Relaxed structures from a DFT study of interstitial Pt in BN (F-43m)

They can include metastable forms and reference structures, such as a clean host or a free molecule. Learned potentials proposed many of the starting structures, and made any amorphous part.

A periodic cell (B140N140Pt), relaxed in r2SCAN with forces of up to 0.15 eV/Å left:
281
Lattice="0 -10.829 -7.2194 10.829 7.2194 0 7.2194 0 10.829" pbc="T T T"
N 0.938 -9.894 -6.311
N 2.706 -8.115 -6.318
N 10.036 -4.358 -6.23
B 3.594 -9.03 -5.41
B 1.803 -7.218 -5.414
B 5.354 -7.239 -5.404
B 6.984 -5.393 -5.403
B 9.024 -3.551 -5.361
B 10.838 -1.792 -5.406
N 2.707 -9.926 -4.501
N 0.904 -8.119 -4.505
N 4.479 -8.132 -4.501
N 2.697 -6.319 -4.509
N 6.207 -6.311 -4.452
N 4.479 -4.504 -4.506
N 8.099 -4.533 -4.538
N 6.298 -2.702 -4.512
N 9.929 -2.677 -4.477
B 1.803 -9.024 -3.601
B 3.592 -7.224 -3.6
B 7.206 -7.197 -3.632
B 1.802 -5.419 -3.609
B 5.361 -5.415 -3.579
B 9.028 -5.425 -3.616
B 3.603 -3.61 -3.616
B 7.203 -3.618 -3.618
B 10.835 -3.599 -3.59
B 9.018 -1.791 -3.592
B 10.828 -0.003 -3.606
N 2.7 -8.127 -2.698
N 6.313 -8.114 -2.721
N 4.483 -6.321 -2.686
N 8.115 -6.312 -2.722
N 2.712 -4.521 -2.708
N 6.3 -4.512 -2.705
N 9.924 -4.506 -2.708
N 4.505 -2.71 -2.709
N 8.112 -2.709 -2.709
N 11.732 -2.702 -2.695
N 6.305 -0.909 -2.709
N 9.922 -0.895 -2.695
N 8.107 0.89 -2.707
N 11.731 0.896 -2.703
B 3.61 -9.028 -1.801
B 5.41 -7.22 -1.808
B 3.605 -5.425 -1.795
B 7.211 -5.412 -1.815
B 10.829 -5.412 -1.804
B 1.834 -3.618 -1.818
B 5.407 -3.61 -1.805
B 9.016 -3.608 -1.808
B 12.636 -3.606 -1.796
B 3.61 -1.808 -1.812
B 7.208 -1.808 -1.806
B 10.825 -1.802 -1.797
B 5.396 -0.015 -1.811
B 9.016 0.001 -1.798
B 12.634 -0.009 -1.798
B 7.169 1.769 -1.804
B 10.831 1.786 -1.799
N 4.517 -8.129 -0.902
N 8.117 -8.115 -0.918
N 2.725 -6.342 -0.893
N 6.313 -6.318 -0.909
N 9.913 -6.313 -0.919
N 4.51 -4.517 -0.899
N 8.111 -4.51 -0.91
N 11.726 -4.505 -0.902
N 2.713 -2.714 -0.903
N 6.308 -2.708 -0.902
N 9.918 -2.704 -0.903
N 13.538 -2.708 -0.896
N 0.969 -0.86 -0.918
N 4.5 -0.913 -0.904
N 8.112 -0.904 -0.901
N 11.73 -0.906 -0.897
N 6.28 0.874 -0.907
N 9.924 0.902 -0.894
N 8.04 2.67 -0.891
N 11.796 2.65 -0.897
Pt 9.927 4.593 -0.864
B 6.978 3.553 -0.053
B 5.42 -9.024 -0.006
B 3.623 -7.236 0.003
B 7.217 -7.218 -0.011
B 5.415 -5.418 -0.001
B 9.012 -5.411 -0.013
B 12.619 -5.413 -0.005
B 3.617 -3.618 0.005
B 7.211 -3.609 -0.004
B 10.819 -3.605 -0.003
B 14.439 -3.612 0.006
B 1.833 -1.807 0.001
B 5.408 -1.808 0.001
B 9.015 -1.803 0
B 12.635 -1.808 0.004
B 3.598 -0.011 0
B 7.204 -0.005 0
B 10.834 -0.009 0.01
B 5.348 1.76 -0.004
B 9.024 1.792 0.024
B 12.681 1.756 0.011
B 11.029 3.417 0.163
B 8.983 5.745 0.295
N 6.32 -8.122 0.896
N 4.521 -6.327 0.904
N 8.115 -6.315 0.893
N 11.689 -6.315 0.866
N 2.731 -4.529 0.917
N 6.314 -4.514 0.901
N 9.908 -4.506 0.89
N 13.528 -4.508 0.908
N 4.512 -2.711 0.908
N 8.111 -2.705 0.9
N 11.722 -2.703 0.899
N 15.346 -2.711 0.906
N 2.711 -0.908 0.911
N 6.307 -0.904 0.905
N 9.92 -0.902 0.904
N 13.549 -0.917 0.905
N 4.474 0.875 0.904
N 8.112 0.9 0.906
N 11.771 0.859 0.917
N 6.194 2.627 0.891
N 7.465 4.5 0.864
N 8.783 4.508 0.933
N 10.043 2.582 0.978
N 11.8 4.5 0.96
B 7.227 -9.017 1.794
B 5.42 -7.225 1.804
B 9.018 -7.217 1.792
B 3.626 -5.428 1.814
B 7.216 -5.416 1.8
B 10.802 -5.409 1.785
B 5.415 -3.614 1.808
B 9.011 -3.606 1.798
B 12.617 -3.602 1.802
B 16.251 -3.594 1.81
B 3.619 -1.808 1.815
B 7.211 -1.804 1.805
B 10.821 -1.803 1.804
B 14.441 -1.809 1.806
B 1.823 0.009 1.815
B 5.405 -0.001 1.807
B 9.018 -0.003 1.811
B 12.655 -0.025 1.812
B 7.203 1.819 1.784
B 10.887 1.721 1.853
B 9.253 3.56 1.887
B 12.686 3.593 1.853
B 10.895 5.433 1.87
N 6.33 -9.919 2.707
N 8.124 -8.118 2.701
N 6.319 -6.322 2.706
N 9.913 -6.314 2.695
N 4.521 -4.52 2.715
N 8.114 -4.512 2.702
N 11.691 -4.498 2.687
N 6.314 -2.709 2.709
N 9.909 -2.701 2.7
N 13.515 -2.69 2.705
N 4.513 -0.903 2.715
N 8.112 -0.901 2.706
N 11.729 -0.906 2.708
N 15.347 -0.91 2.708
N 6.311 0.909 2.705
N 9.933 0.877 2.728
N 13.553 0.887 2.715
N 8.138 2.74 2.676
N 11.774 2.682 2.741
N 13.564 4.508 2.736
N 11.768 6.333 2.739
N 15.303 -4.468 2.766
N 10.04 4.506 2.795
B 7.276 -10.768 3.612
B 9.039 -9.007 3.607
B 7.222 -7.221 3.606
B 10.813 -7.218 3.599
B 5.419 -5.422 3.612
B 9.017 -5.415 3.601
B 12.566 -5.395 3.586
B 7.216 -3.612 3.608
B 10.805 -3.598 3.599
B 14.377 -3.57 3.633
B 5.416 -1.806 3.614
B 9.014 -1.801 3.606
B 12.618 -1.796 3.608
B 16.245 -1.802 3.613
B 3.614 0.003 3.617
B 7.213 0.008 3.604
B 10.827 -0.011 3.619
B 14.445 -0.01 3.613
B 5.408 1.808 3.607
B 9.024 1.811 3.602
B 12.656 1.788 3.627
B 14.456 3.602 3.627
B 12.66 5.418 3.637
B 10.887 3.604 3.661
N 8.12 -6.32 4.508
N 11.7 -6.315 4.506
N 6.318 -4.517 4.513
N 9.914 -4.511 4.503
N 13.413 -4.435 4.514
N 4.52 -2.71 4.523
N 8.116 -2.708 4.508
N 11.698 -2.68 4.501
N 15.33 -2.689 4.528
N 6.315 -0.899 4.51
N 9.918 -0.899 4.508
N 13.532 -0.903 4.512
N 17.149 -0.907 4.512
N 4.511 0.904 4.514
N 8.118 0.914 4.498
N 11.735 0.894 4.516
N 15.346 0.893 4.513
N 9.933 2.705 4.514
N 13.55 2.698 4.524
N 11.763 4.512 4.542
N 13.548 6.322 4.526
B 7.22 -5.422 5.409
B 10.811 -5.411 5.414
B 5.417 -3.615 5.418
B 9.023 -3.61 5.402
B 12.572 -3.571 5.413
B 7.221 -1.8 5.407
B 10.822 -1.795 5.397
B 14.426 -1.797 5.424
B 5.415 0.005 5.41
B 9.022 0.01 5.398
B 12.632 -0.005 5.414
B 16.243 -0.01 5.412
B 7.215 1.819 5.394
B 10.827 1.8 5.412
B 14.441 1.794 5.416
B 9.018 3.613 5.4
B 12.642 3.606 5.424
B 14.442 5.415 5.42
N 8.122 -4.521 6.308
N 6.319 -2.709 6.317
N 9.946 -2.705 6.283
N 8.129 -0.891 6.292
N 11.728 -0.902 6.309
N 15.335 -0.902 6.323
N 6.319 0.921 6.294
N 9.923 0.904 6.307
N 13.532 0.895 6.314
N 17.145 0.885 6.308
N 11.724 2.703 6.309
N 15.337 2.697 6.313
N 13.527 4.512 6.313
N 15.34 6.319 6.317
B 7.231 -3.613 7.199
B 9.074 -1.804 7.16
B 12.625 -1.806 7.218
B 7.225 0.034 7.178
B 10.832 0.002 7.207
B 14.428 -0.007 7.22
B 9.021 1.812 7.203
B 12.621 1.795 7.209
B 16.237 1.773 7.197
B 10.808 3.612 7.196
B 14.402 3.601 7.195
B 16.243 5.417 7.205
N 8.219 -2.71 8.024
N 6.331 -0.857 8.063
N 9.944 -0.898 8.103
N 8.128 0.915 8.106
N 11.723 0.898 8.111
N 9.915 2.71 8.104
N 13.506 2.695 8.105
N 17.136 2.665 8.092
N 15.287 4.504 8.088
B 7.427 -1.691 8.794
B 16.07 3.454 8.887
B 9.059 0.027 9.009
B 10.818 1.807 9.009
B 12.566 3.606 8.975
B 14.394 5.395 9.041
N 13.41 4.501 9.845
N 9.936 0.915 9.918
N 11.695 2.698 9.907

A periodic cell (B140N140Pt, charge -1, net moment 1 μB), relaxed in r2SCAN with forces of up to 0.19 eV/Å left:
281
Lattice="0 -10.829 -7.2194 10.829 7.2194 0 7.2194 0 10.829" pbc="T T T"
B 10.827 -3.616 -7.202
N 0.894 -9.939 -6.295
N 2.696 -8.126 -6.314
N 9.928 -4.514 -6.297
B 3.597 -9.029 -5.415
B 1.8 -7.224 -5.415
B 5.384 -7.221 -5.435
B 7.178 -5.409 -5.443
B 9.008 -3.601 -5.424
B 10.822 -1.807 -5.41
N 6.262 -6.316 -4.552
N 8.049 -4.494 -4.567
N 2.702 -9.936 -4.504
N 0.9 -8.13 -4.505
N 4.494 -8.126 -4.519
N 2.698 -6.317 -4.515
N 4.488 -4.502 -4.523
N 6.29 -2.688 -4.522
N 9.914 -2.694 -4.521
B 7.144 -7.226 -3.666
B 8.891 -5.406 -3.696
B 1.799 -9.039 -3.603
B 3.597 -7.223 -3.616
B 1.8 -5.416 -3.61
B 5.379 -5.407 -3.631
B 3.592 -3.6 -3.614
B 7.168 -3.583 -3.629
B 10.794 -3.603 -3.613
B 9.01 -1.791 -3.615
B 10.831 -0.007 -3.605
N 7.979 -6.32 -2.819
N 9.669 -4.37 -2.838
N 2.703 -8.127 -2.707
N 6.284 -8.13 -2.723
N 4.495 -6.314 -2.716
N 2.698 -4.509 -2.707
N 6.265 -4.487 -2.729
N 4.487 -2.692 -2.711
N 11.722 -2.732 -2.691
N 8.046 -2.641 -2.72
N 6.291 -0.882 -2.707
N 9.926 -0.908 -2.704
N 8.133 0.893 -2.699
N 11.733 0.898 -2.703
B 8.829 -7.248 -1.861
B 10.077 -5.305 -1.913
B 3.624 -9.016 -1.803
B 5.402 -7.216 -1.814
B 3.6 -5.412 -1.809
B 7.143 -5.383 -1.83
B 1.8 -3.608 -1.799
B 5.379 -3.585 -1.811
B 12.697 -3.599 -1.784
B 8.886 -3.512 -1.811
B 3.591 -1.792 -1.801
B 7.171 -1.764 -1.807
B 10.825 -1.818 -1.803
B 5.391 0.019 -1.805
B 9.025 -0.003 -1.799
B 12.633 -0.007 -1.804
B 7.226 1.802 -1.798
B 10.833 1.8 -1.797
B 11.446 -5.679 -1.56
N 9.294 -6.126 -1.076
N 8.046 -8.157 -0.902
N 4.517 -8.114 -0.904
N 2.705 -6.32 -0.904
N 6.292 -6.306 -0.911
N 4.497 -4.505 -0.907
N 7.976 -4.391 -0.898
N 2.698 -2.705 -0.896
N 6.262 -2.661 -0.904
N 9.915 -2.717 -0.916
N 13.58 -2.682 -0.897
N 0.893 -0.913 -0.884
N 4.488 -0.888 -0.897
N 8.111 -0.897 -0.901
N 11.733 -0.911 -0.902
N 6.31 0.905 -0.899
N 9.931 0.897 -0.896
N 8.134 2.7 -0.887
N 11.733 2.704 -0.894
N 9.934 4.505 -0.883
N 11.946 -4.461 -0.803
B 5.418 -9.021 0.005
B 3.613 -7.219 -0.003
B 7.185 -7.221 0.007
B 5.401 -5.405 -0.003
B 8.823 -5.347 0.035
B 3.604 -3.605 0
B 10.859 -3.63 -0.003
B 14.485 -3.591 0.021
B 7.143 -3.546 0.004
B 1.798 -1.809 0.016
B 5.387 -1.781 -0.003
B 9.016 -1.805 0.002
B 12.647 -1.807 -0.001
B 3.588 -0.004 0.016
B 7.211 0.005 0.001
B 10.832 -0.007 0.001
B 5.401 1.807 -0.003
B 9.028 1.8 0.009
B 12.636 1.801 0.002
B 7.237 3.606 0.025
B 10.833 3.605 0.016
B 9.036 5.412 0.024
B 12.782 -5.373 0.097
N 6.304 -8.123 0.912
N 4.511 -6.317 0.898
N 8.046 -6.312 0.942
N 2.711 -4.517 0.901
N 6.29 -4.495 0.906
N 9.915 -4.507 0.884
N 4.509 -2.7 0.897
N 8.104 -2.689 0.905
N 11.742 -2.707 0.905
N 15.366 -2.693 0.915
N 2.698 -0.912 0.922
N 6.307 -0.894 0.903
N 9.926 -0.906 0.9
N 13.544 -0.904 0.901
N 4.502 0.901 0.908
N 8.119 0.899 0.903
N 11.735 0.896 0.902
N 6.309 2.702 0.904
N 9.931 2.704 0.915
N 8.13 4.51 0.922
N 11.732 4.506 0.92
N 13.645 -4.468 0.964
N 11.958 -6.164 1.088
B 7.205 -9.033 1.821
B 8.986 -7.252 1.832
B 5.411 -7.219 1.809
B 3.619 -5.419 1.798
B 7.187 -5.412 1.824
B 10.861 -5.401 1.821
B 5.412 -3.605 1.8
B 9.021 -3.602 1.798
B 12.659 -3.597 1.823
B 16.255 -3.611 1.823
B 3.62 -1.81 1.801
B 7.214 -1.794 1.807
B 10.832 -1.81 1.8
B 14.449 -1.8 1.809
B 1.795 -0.012 1.827
B 5.41 0.003 1.805
B 9.022 -0.001 1.805
B 12.641 -0.008 1.799
B 7.212 1.8 1.802
B 10.836 1.799 1.81
B 9.026 3.605 1.821
B 12.647 3.604 1.809
B 10.828 5.411 1.83
N 6.313 -9.932 2.726
N 6.303 -6.318 2.721
N 9.922 -6.32 2.703
N 4.535 -4.519 2.692
N 8.115 -4.509 2.705
N 11.733 -4.474 2.736
N 15.369 -4.509 2.74
N 6.319 -2.704 2.705
N 9.921 -2.701 2.705
N 13.546 -2.693 2.716
N 4.52 -0.904 2.706
N 8.118 -0.897 2.708
N 11.734 -0.911 2.696
N 15.346 -0.903 2.71
N 6.312 0.901 2.706
N 9.926 0.899 2.704
N 13.551 0.888 2.693
N 8.106 2.702 2.698
N 11.746 2.694 2.707
N 9.922 4.524 2.731
N 13.581 4.502 2.684
N 11.722 6.298 2.741
N 8.076 -8.129 2.752
B 9.007 -9.035 3.626
B 7.204 -7.227 3.627
B 10.818 -7.22 3.598
B 5.423 -5.423 3.611
B 9.023 -5.417 3.601
B 12.632 -5.407 3.614
B 7.221 -3.608 3.607
B 10.825 -3.593 3.616
B 14.44 -3.603 3.615
B 5.424 -1.806 3.609
B 9.02 -1.8 3.609
B 12.635 -1.8 3.609
B 16.243 -1.805 3.616
B 3.621 -0.006 3.613
B 7.218 0.003 3.611
B 10.833 -0.011 3.597
B 14.45 -0.007 3.607
B 5.399 1.799 3.604
B 9.024 1.809 3.608
B 12.665 1.78 3.597
B 10.867 3.607 3.634
B 14.486 3.589 3.589
B 12.7 5.388 3.599
N 8.118 -6.319 4.515
N 11.713 -6.314 4.501
N 6.326 -4.517 4.512
N 9.917 -4.506 4.509
N 13.517 -4.499 4.503
N 4.54 -2.716 4.507
N 8.119 -2.705 4.511
N 11.721 -2.69 4.515
N 15.336 -2.699 4.513
N 6.321 -0.902 4.513
N 9.921 -0.899 4.51
N 13.542 -0.906 4.507
N 17.141 -0.908 4.525
N 4.514 0.9 4.51
N 8.116 0.905 4.512
N 11.743 0.867 4.476
N 15.371 0.878 4.51
N 13.651 2.643 4.467
N 9.922 2.724 4.513
N 11.958 4.401 4.457
N 13.576 6.312 4.514
B 7.224 -5.418 5.416
B 10.814 -5.412 5.404
B 5.43 -3.619 5.418
B 9.018 -3.607 5.413
B 12.613 -3.596 5.407
B 7.221 -1.804 5.417
B 10.82 -1.792 5.415
B 14.434 -1.799 5.412
B 5.415 -0.005 5.418
B 9.023 0.01 5.419
B 12.646 -0.01 5.41
B 16.254 -0.012 5.418
B 7.185 1.786 5.415
B 10.87 1.783 5.403
B 14.492 1.764 5.409
B 12.791 3.506 5.371
B 14.479 5.401 5.426
N 11.971 2.516 6.165
N 8.121 -4.513 6.32
N 6.325 -2.712 6.323
N 9.915 -2.7 6.316
N 8.116 -0.902 6.319
N 11.722 -0.893 6.316
N 15.347 -0.908 6.316
N 6.3 0.89 6.319
N 9.925 0.905 6.322
N 13.593 0.851 6.316
N 17.156 0.893 6.322
N 15.374 2.686 6.324
N 13.634 4.49 6.337
N 15.363 6.317 6.326
Pt 10.761 3.805 7.006
B 7.222 -3.613 7.226
B 9.016 -1.798 7.223
B 12.611 -1.786 7.217
B 7.202 -0.016 7.23
B 10.821 0.015 7.223
B 14.453 -0.014 7.22
B 12.688 1.765 7.208
B 16.258 1.794 7.227
B 14.481 3.593 7.237
B 16.253 5.406 7.234
B 8.986 1.78 7.256
N 8.119 -2.708 8.129
N 6.312 -0.916 8.136
N 9.913 -0.898 8.127
N 8.074 0.862 8.133
N 11.721 0.909 8.121
N 13.567 2.699 8.132
N 17.157 2.7 8.133
N 15.37 4.503 8.147
N 9.755 2.563 8.27
B 7.218 -1.811 9.039
B 9.006 -0.008 9.04
B 10.784 1.799 9.036
B 16.257 3.602 9.042
B 12.685 3.623 9.065
B 14.488 5.419 9.068
N 11.724 2.711 9.929
N 9.909 0.873 9.966
N 13.589 4.513 9.982

A periodic cell (B140N140Pt, charge +3, net moment 1 μB), relaxed in r2SCAN with forces of up to 0.11 eV/Å left:
281
Lattice="0 -10.829 -7.2194 10.829 7.2194 0 7.2194 0 10.829" pbc="T T T"
N 0.952 -9.861 -6.316
N 2.723 -8.097 -6.314
N 10.035 -4.308 -6.296
B 3.604 -9.022 -5.409
B 1.81 -7.204 -5.409
B 5.38 -7.231 -5.4
B 7.156 -5.422 -5.354
B 9.029 -3.525 -5.378
B 10.842 -1.77 -5.407
N 2.707 -9.923 -4.507
N 0.908 -8.108 -4.505
N 4.499 -8.123 -4.502
N 2.704 -6.306 -4.502
N 6.289 -6.326 -4.487
N 4.508 -4.507 -4.508
N 8.132 -4.521 -4.537
N 6.316 -2.708 -4.515
N 9.931 -2.672 -4.492
B 1.805 -9.02 -3.604
B 3.601 -7.215 -3.601
B 7.207 -7.229 -3.581
B 1.8 -5.414 -3.601
B 5.396 -5.409 -3.592
B 9.021 -5.413 -3.608
B 3.609 -3.607 -3.601
B 7.214 -3.604 -3.609
B 10.829 -3.597 -3.6
B 5.41 -1.809 -3.611
B 9.02 -1.79 -3.597
B 10.827 -0.006 -3.608
N 2.705 -8.12 -2.703
N 6.311 -8.118 -2.705
N 4.503 -6.309 -2.701
N 8.121 -6.313 -2.714
N 2.699 -4.507 -2.694
N 6.316 -4.508 -2.71
N 9.925 -4.509 -2.716
N 4.507 -2.709 -2.706
N 8.119 -2.709 -2.711
N 11.731 -2.703 -2.705
N 6.306 -0.914 -2.712
N 9.923 -0.899 -2.7
N 8.1 0.872 -2.718
N 11.728 0.897 -2.698
B 3.61 -9.019 -1.806
B 5.413 -7.206 -1.806
B 9.03 -7.209 -1.809
B 3.614 -5.417 -1.794
B 7.22 -5.406 -1.805
B 10.827 -5.409 -1.809
B 1.839 -3.626 -1.771
B 5.415 -3.609 -1.801
B 9.022 -3.609 -1.805
B 12.632 -3.606 -1.805
B 3.62 -1.805 -1.807
B 7.211 -1.813 -1.806
B 10.826 -1.808 -1.8
B 5.398 -0.02 -1.813
B 9.011 -0.023 -1.804
B 12.637 -0.012 -1.797
B 7.158 1.731 -1.829
B 10.823 1.746 -1.795
Pt 10.064 4.422 -1.041
N 4.515 -8.105 -0.915
N 8.13 -8.105 -0.916
N 2.721 -6.333 -0.895
N 6.32 -6.306 -0.909
N 9.931 -6.308 -0.91
N 4.512 -4.511 -0.899
N 8.123 -4.508 -0.906
N 11.731 -4.508 -0.907
N 2.706 -2.707 -0.896
N 6.313 -2.71 -0.902
N 9.925 -2.708 -0.903
N 13.536 -2.703 -0.905
N 4.501 -0.911 -0.904
N 8.114 -0.913 -0.902
N 11.731 -0.907 -0.897
N 0.963 -0.812 -0.914
N 6.286 0.869 -0.906
N 9.919 0.883 -0.893
N 8.054 2.629 -0.911
N 11.772 2.641 -0.866
B 5.42 -8.979 -0.03
B 3.623 -7.222 0.003
B 7.229 -7.197 -0.011
B 5.422 -5.411 0.002
B 9.028 -5.405 -0.004
B 12.626 -5.407 -0.008
B 3.625 -3.617 0.013
B 7.22 -3.61 0.001
B 10.827 -3.608 -0.001
B 14.437 -3.591 -0.013
B 1.843 -1.797 0.005
B 5.412 -1.813 0.002
B 9.02 -1.815 0.002
B 12.634 -1.807 0.003
B 3.611 0 -0.001
B 7.204 -0.026 0.001
B 10.832 -0.026 0.013
B 9.013 1.741 0.011
B 12.685 1.741 0.034
B 5.373 1.767 0
B 7.091 3.472 -0.008
B 11.041 3.374 0.258
N 8.778 4.804 0.256
N 6.329 -8.095 0.885
N 4.52 -6.315 0.903
N 8.13 -6.304 0.896
N 11.738 -6.309 0.899
N 2.722 -4.524 0.918
N 6.319 -4.509 0.903
N 9.931 -4.507 0.902
N 13.537 -4.503 0.9
N 4.511 -2.711 0.907
N 8.12 -2.71 0.905
N 11.731 -2.706 0.903
N 15.344 -2.645 0.856
N 2.706 -0.9 0.904
N 6.309 -0.912 0.906
N 9.924 -0.913 0.908
N 13.538 -0.899 0.902
N 4.493 0.886 0.907
N 8.111 0.88 0.911
N 11.743 0.872 0.922
N 6.254 2.641 0.917
N 11.766 4.507 0.943
N 9.935 2.628 0.969
N 7.956 4.239 1.063
B 16.252 -3.468 1.726
B 7.244 -8.966 1.783
B 5.424 -7.204 1.8
B 9.037 -7.195 1.796
B 3.627 -5.425 1.817
B 7.225 -5.407 1.802
B 10.832 -5.405 1.804
B 5.42 -3.613 1.809
B 9.025 -3.61 1.806
B 12.625 -3.599 1.805
B 3.618 -1.808 1.813
B 7.217 -1.814 1.808
B 10.828 -1.812 1.81
B 14.436 -1.775 1.795
B 1.816 0.018 1.809
B 5.405 -0.014 1.81
B 9.023 -0.026 1.817
B 12.644 -0.017 1.819
B 7.197 1.757 1.825
B 10.842 5.434 1.821
B 10.851 1.729 1.864
B 9.03 3.47 1.93
B 12.684 3.59 1.858
N 15.32 -4.311 2.602
N 6.345 -9.858 2.681
N 8.142 -8.092 2.699
N 6.324 -6.31 2.706
N 9.936 -6.303 2.707
N 4.518 -4.515 2.713
N 8.124 -4.509 2.71
N 11.739 -4.509 2.712
N 6.316 -2.71 2.712
N 9.928 -2.711 2.712
N 13.517 -2.675 2.705
N 4.509 -0.907 2.712
N 8.12 -0.912 2.714
N 11.73 -0.907 2.714
N 15.345 -0.888 2.701
N 6.306 0.884 2.719
N 9.928 0.869 2.734
N 13.542 0.897 2.712
N 11.741 2.692 2.722
N 9.91 4.506 2.69
N 13.55 4.51 2.723
N 11.732 6.325 2.708
N 8.107 2.641 2.766
B 7.3 -10.684 3.604
B 9.057 -8.973 3.608
B 7.229 -7.201 3.606
B 10.834 -7.203 3.609
B 5.418 -5.416 3.608
B 9.027 -5.407 3.61
B 12.631 -5.412 3.614
B 7.22 -3.612 3.608
B 10.828 -3.609 3.614
B 14.402 -3.527 3.606
B 5.415 -1.81 3.611
B 9.027 -1.813 3.612
B 12.622 -1.792 3.614
B 16.25 -1.76 3.603
B 3.609 0.001 3.612
B 7.218 -0.013 3.616
B 10.835 -0.019 3.623
B 14.44 0.003 3.61
B 5.407 1.803 3.615
B 9.027 1.767 3.646
B 12.644 1.791 3.621
B 10.837 3.603 3.618
B 14.45 3.603 3.619
B 12.638 5.418 3.616
N 8.126 -6.308 4.516
N 11.734 -6.31 4.518
N 6.317 -4.513 4.515
N 9.925 -4.507 4.52
N 13.558 -4.52 4.503
N 4.514 -2.709 4.517
N 8.12 -2.708 4.518
N 11.732 -2.71 4.518
N 15.339 -2.671 4.513
N 6.317 -0.906 4.518
N 9.931 -0.912 4.518
N 13.533 -0.898 4.512
N 17.154 -0.889 4.509
N 4.51 0.904 4.513
N 8.124 0.888 4.524
N 11.734 0.897 4.514
N 15.341 0.9 4.508
N 9.93 2.705 4.51
N 13.537 2.703 4.511
N 11.728 4.514 4.503
N 13.536 6.32 4.512
B 7.215 -5.417 5.409
B 10.825 -5.407 5.421
B 5.407 -3.618 5.403
B 9.019 -3.609 5.414
B 12.631 -3.603 5.421
B 7.222 -1.805 5.403
B 10.835 -1.803 5.414
B 14.429 -1.787 5.419
B 5.416 0.01 5.403
B 9.04 0.005 5.405
B 12.633 -0.002 5.411
B 16.239 -0.004 5.405
B 7.226 1.822 5.403
B 10.837 1.807 5.409
B 14.429 1.793 5.402
B 12.625 3.607 5.401
B 14.435 5.416 5.405
N 8.113 -4.507 6.328
N 6.312 -2.706 6.318
N 9.917 -2.705 6.33
N 8.132 -0.89 6.309
N 11.733 -0.905 6.314
N 15.336 -0.902 6.315
N 6.323 0.934 6.292
N 9.936 0.91 6.308
N 13.53 0.896 6.311
N 17.141 0.886 6.305
N 11.731 2.71 6.308
N 15.328 2.695 6.304
N 13.522 4.514 6.3
N 15.343 6.325 6.313
B 7.189 -3.626 7.187
B 9.072 -1.75 7.175
B 10.846 0.013 7.202
B 14.421 -0.018 7.209
B 7.248 0.082 7.151
B 16.211 1.742 7.17
B 9.045 1.837 7.198
B 12.623 1.798 7.202
B 10.834 3.621 7.21
B 14.387 3.594 7.167
B 16.241 5.425 7.179
N 9.939 -0.887 8.113
N 6.33 -0.813 8.063
N 8.146 0.944 8.099
N 11.731 0.903 8.113
N 17.112 2.642 8.083
N 9.939 2.725 8.111
N 13.52 2.696 8.109
N 15.301 4.51 8.085
N 8.078 -2.71 8.169
B 7.45 -1.447 8.796
B 15.986 3.376 8.812
B 9.095 0.083 8.996
B 10.844 1.827 9.011
B 12.625 3.609 9.012
B 14.423 5.435 9.011
N 9.953 0.936 9.921
N 11.735 2.714 9.923
N 13.551 4.508 9.941
B 16.3 6.057 10.775
